1. Cs2SrMnI2Br4 in I4/mmm: r2SCAN+rVV10 (remark: doubtful: the cell and its end members may not have kept one structure) ΔH_mix relative to Cs2SrMnBr6 (Fm-3m) and Cs2SrMnI6 (Fm-3m) 6.426 meV/atom
2. Al4Pb in I4/m: SOGGA mean atomic volume 19.3 Å3/atom
3. ordered YSc0.5Ga0.5N2 in R3m, on the lattice of Y2ScInN4: HSE06 computed band-gap energy 1.66 eV
4. Zr2PdGa in P4/mmm: r2SCAN basal-plane resistivity due to electron-phonon scattering at 300 K 26.40 micro-ohm cm, phonon contribution to the c-axis resistivity at 300 K 39.96 micro-ohm cm, e-ph coupling constant 0.452, electron mean free path λ (300 K) 5.363 nm
5. CuAl7 in Pmmm, on the lattice of AgAl7: r2SCAN electrical resistivity at 300 K 5.3 micro-ohm cm
6. Fe8B3C in P422: r2SCAN mean atomic volume 9.1 Å3/atom
7. GdRbO2 in R-3m: PBEsol D_calc 5.718 g/cm^3, average nearest-neighbor distance 2.384 Å, lattice constant a 3.552 Å, lattice parameter c 21.90 Å, mean Rb-site bond distance (CN = 2) 2.541 Å; vs lab value: a = 3.548, c = 19.58 Å (diffraction)
8. Hf2SnS4Te2 in Cm: r2SCAN DOS within ~0.4 eV of EF 0.188 states/eV per atom
9. ordered Sn0.25Si0.75 in Pmma, -3% uniaxial strain along [001], other dimensions held: r2SCAN computed band-gap energy 0.00 eV
10. SrAgPO4 in Cmcm: MACE-MPA-0 (machine-learned potential) max. Γ phonon freq. (computed cell) 996.4 cm⁻¹
11. LaInSe2 in P21: r2SCAN mean atomic volume 27.5 Å3/atom
12. Nb3CON in Imm2: PBEsol speed of sound (longitudinal, polycrystalline) 7.955 km s⁻¹, S-wave velocity of the polycrystalline material 4.482 km s⁻¹, θD from the mean sound velocity 658.0 K